PBEsol gives tetragonal Al2As3In2Sb (P-4m2, tetragonal) (remark: without LO-TO splitting) a maximum zone-center phonon frequency (no LO-TO splitting) of 345 1/cm.
PET-OMAD-S (machine-learned potential) gives Cd5SSe3Te (I4mm) (remark: without LO-TO splitting) a maximum zone-center phonon frequency (no LO-TO splitting) of 236 1/cm.
r²SCAN predicts that TlCoCl3 (P63/mmc) (-2.4% biaxial strain in the (10-10) plane) (remark: doubtful: the cells may be in different spin or electronic states, so their differences needn't come from the stated change; without LO-TO splitting) has a maximum zone-center phonon frequency (no LO-TO splitting) of 295 1/cm.
HSE06 gives monoclinic Ir5RhSi4 (C2/m, monoclinic) (remark: without LO-TO splitting) a maximum zone-center phonon frequency (no LO-TO splitting) of 474 1/cm.
PBEsol predicts that tetragonal Ge2HfNb2Y (P4mm, tetragonal) (remark: without LO-TO splitting) has a maximum zone-center phonon frequency (no LO-TO splitting) of 274 1/cm.
r²SCAN gives monoclinic GaIn2Na3O6 (C2/m, monoclinic) (on the lattice of Ag3In2GaO6) (remark: without LO-TO splitting) a maximum zone-center phonon frequency (no LO-TO splitting) of 599 1/cm.
PET-MAD-S 1.6 (machine-learned potential) gives cubic K2O6WZr (Fm-3m, cubic) (remark: without LO-TO splitting) a maximum zone-center phonon frequency (no LO-TO splitting) of 863 1/cm.
r²SCAN predicts that CdZn3Se2Te2 (Pm) (-3.6% biaxial strain in the (010) plane) (remark: without LO-TO splitting) has a maximum zone-center phonon frequency (no LO-TO splitting) of 226 1/cm.
PBEsol predicts that Mg2HgP2 (P3m1) (remark: without LO-TO splitting) has a maximum zone-center phonon frequency (no LO-TO splitting) of 300 1/cm.
rev-vdW-DF2 predicts that tetragonal HgCl (dimercury dichloride) (I4/mmm, tetragonal) (remark: without LO-TO splitting) has a maximum zone-center phonon frequency (no LO-TO splitting) of 255 1/cm. As measured, HgCl (I4/mmm) has a highest zone-centre phonon of 279 cm⁻¹ (Raman and infrared spectroscopy).
r²SCAN predicts that orthorhombic InSb2Sn (Cmmm, orthorhombic) (on the lattice of AuSnSb2) (remark: without LO-TO splitting) has a maximum zone-center phonon frequency (no LO-TO splitting) of 153 1/cm.
HISS gives cubic CuMgScSn (F-43m, cubic) (remark: without LO-TO splitting) a maximum zone-center phonon frequency (no LO-TO splitting) of 226 1/cm.